Crystal; Symmetry; System; Method; Calculated minimum direct band gap [eV]; measured
MgO2Zn; P-4m2, no. 115; (110) in-plane biaxial strain of -0.8%; HSE06@PBE; 3.596; MgO2Zn (alloy, P63mc): band gap 4.5 eV (film)
scandium aluminate (ScAlO3); R32, no. 155; -; DFT-LDA; 4.417; -
Ga3NP2; Cc, no. 9; -2.4% strain along [010], no Poisson relaxation; DFT (PBEsol); 1.051; -
HfSnO4; Cmmm; +1% uniaxial strain along [001]; PBE0@PBE; 4.595; -